RhKCs2H6 (Fm-3m) was studied in DFT-LDA, where its bulk modulus K equals 28 GPa.
Ga2Al3As5 (I-4m2) was studied in PET-OMat-S+D3(BJ) (machine-learned potential), where its lowest optical-branch frequency at the BZ center (negative for an imaginary mode) equals 63.85 cm-1.
YTiRu2 (P4/mmm) was studied in vdW-DF-cx, where its formation enthalpy equals -0.5 eV/atom.
Within GAM, GaTa3 (P4/mmm) is found to have a density of states N(E) averaged over approximately E_F ± 0.2 eV of 0.564 states/eV per atom.
MgZn3Sc4 (R-3m) was studied in DFT-LDA (remark: doubtful: it includes the strain energy of another functional's geometry), where its formation enthalpy equals -0.3 eV/atom.
Zr4Cu (I4/mmm) was studied in DFT-LDA, where its density of states N(E) averaged over approximately E_F ± 0.2 eV equals 0.889 states/eV per atom.
Zn3La (Pmmn) (using the LaAl3 cell parameters) was studied in r2SCAN meta-GGA, where its density of states N(E) averaged over approximately E_F ± 0.2 eV equals 0.756 states/eV per atom.
AlIn4As2Sb3 (Cm) was studied in DFT-LDA, where its formation enthalpy equals -0.2 eV/atom.
rock-salt GaP (Fm-3m) was studied in HSE06 hybrid DFT, where its density of states N(E) averaged over approximately E_F ± 0.2 eV equals 0.463 states/eV per atom and its mean Fermi speed equals 8.518 10⁵ m/s.
Within PET-OMAD-S (machine-learned potential), Hg3Cd3Se5Te (P3m1) (remark: without LO-TO splitting) is found to have a highest Γ-point phonon frequency of 186 cm-1.
Within HLE17, KHCl2 (I4/mcm) (remark: doubtful) is found to have a hole effective mass (harmonic mean over directions) of 1.839 m_0.
SnCu2 (Fm-3m) was studied in DFT-LDA, where its formation enthalpy equals 0.3 eV/atom.
Hf2CAl (R3m) was studied in DFT (PBEsol), where its electrical resistivity at 300 K equals 17 μΩ-cm.
Within DFT (PBEsol), CaBa (Pmmn) (remark: doubtful) is found to have an electrical resistivity at 300 K of 87 μΩ-cm.
RhAlMo2 (Cmmm) was studied in PET-OMat-S (machine-learned potential), where its bulk modulus K equals 214 GPa.
TaMoTiSe6 (P3m1) was studied in HSE06 hybrid DFT, where its calculated VBM–CBM gap equals 0.0 eV.
hafnon (hafnium orthosilicate) ((110)-plane biaxial strain: +2%) was studied in SevenNet-l3i5 (machine-learned potential), where its cell volume per atom equals 11 Å³ per atom. In the lab, unstrained HfSiO4 (I41/amd) shows a volume of 10.73 Å³/atom (diffraction).
Ga2BaTe4 (P4/nbm) was studied in DFT (PBEsol), where its bulk modulus K equals 24 GPa.
GaFe (Pm-3m) was studied in HISS (remark: doubtful: the run may have ended in a false, metastable or unconverged electronic or spin state), where its cell volume per atom equals 14 Å³ per atom. Measurements on GaFe (R-3m) find a volume of 13.33 Å³/atom (diffraction).
Within DFT (PBEsol), Ir3Mn (P4/mmm) ((110)-plane biaxial strain: +1.5%) (remark: not the ground state) is found to have a lattice parameter a of 3.786 Å, a lattice constant c of 3.833 Å, a D_calc of 19.09 g/cc, an average nearest-neighbor distance ⟨d_NN⟩ of 2.648 Å, a shortest Mn–neighbor distance in the first coordination shell of 2.648 Å and a longest Mn–neighbour distance in the first coordination sphere of 2.706 Å.
ZnHfS3 (R-3c) was studied in r2SCAN+D3(BJ)-ATM, where its hole effective mass (harmonic mean over directions) equals 0.412 m_0 and its maximum zone-centre phonon frequency ω_max of the modelled cell equals 400.2 cm-1.
Within r2SCAN meta-GGA, PtAlSn (F-43m) is found to have a bulk modulus K of 134 GPa.
La5Ag (P4/mmm) (+3% biaxial strain in the (110) plane) was studied in r2SCAN+rVV10, where its density of states N(E) averaged over approximately E_F ± 0.2 eV equals 1.411 states/eV per atom, its ΔE vs. the undeformed cell equals 6.881 meV/atom and its average of the two in-plane principal stresses (tension taken as positive) equals 1.022 GPa.
NbZrLa2Ge2 (Immm) was studied in DFT (PBEsol), where its calculated VBM–CBM gap equals 0.0 eV.